Calculated properties

Formula  Symmetry  System  Functional  Calculated smallest direct gap [eV]  experiment
zinc-blende CdSe  F-43m  (110) surface, 6.6 Å film  HSEsol  2.288  bulk CdSe (zinc blende, F-43m): band gap 1.71 eV
MgZnO2  Pmc21  (010) surface, 5.6 Å film  DFT (PBEsol)  2.093  MgZnO2 (alloy, P63mc): band gap 4.5 eV (film)
wurtzite InAs  P63mc  (10-10) surface, 3.7 Å film  DFT (PBEsol)  1.412  InAs (wurtzite, P63mc): band gap 0.44 eV (nanostructure, 300 K, polarized photocurrent spectroscopy)
AlB3N2P2  Cm  -  r2SCAN meta-GGA  1.081  -